Computed values

Task: estimate the evGW0@r²SCAN result for CuYOS [R-3m].
Answer: theoretical minimum direct band gap 2.603 eV

Task: estimate the r²SCAN+D3(BJ) result for MoBa3O6 [C2/m] ((010) biaxial strain, ε = -1%).
Answer: theoretical minimum direct band gap 2.799 eV

Q: What does OFR2 give for Co3Ni2Rh [P4/mmm]?
A: The magnetization M is 1.2 μB per atom.

Task: estimate the HSE06 hybrid DFT result for w-indium nitride.
Answer: theoretical band gap Eg 0.7 eV
Experiment gives it a band gap of 0.7 eV (photoluminescence).

Task: estimate the revTPSS result for chalcopyrite CuBSe2 [I-42d] (-4.5% uniaxial strain along [001]).
Answer: theoretical minimum direct band gap 1.160 eV

Q: What does GGA-PBEsol give for SrInSnH [P3m1]?
A: The lowest optical phonon frequency at Γ (imaginary shown as negative) is 95.63 cm⁻¹.

Task: estimate the MS-B86bl result for AuMn2Ge [P4/mmm].
Answer: magnetization M 2.0 μB per atom

Task: estimate the PET-OMAD-S (machine-learned potential) result for ScBiO3 [Cc] (+3% biaxial strain in the (001) plane, other dimensions held).
Answer: strain energy 13.10 meV atom⁻¹ and average in-plane stress (tensile positive) 4.858 GPa

Task: estimate the r2SCAN meta-GGA result for ZnPt2ScCa [I-4m2].
Answer: D_calc 8.918 g/cm^3, average nearest-neighbor distance ⟨dNN⟩ 2.752 Å, lattice constant a 4.094 Å, lattice constant c 12.01 Å and average of the 16 shortest interatomic distances from the Ca site 3.408 Å

Q: What does vdW-DF-cx give for Cd2CaSr [Amm2]?
A: The density of states within about 0.2 eV of the Fermi energy is 0.905 states/eV per atom and the mean Fermi velocity ⟨vF⟩ is 4.048 10⁵ m/s.

Q: What does DFT-LDA give for PtMoNb2 [Fm-3m]?
A: The E_f is -0.2 eV/atom.

Task: estimate the PET-OMat-S (machine-learned potential) result for NiZnNbTa [P4mm].
Answer: lowest optical phonon frequency at Γ (imaginary shown as negative) 95.74 cm⁻¹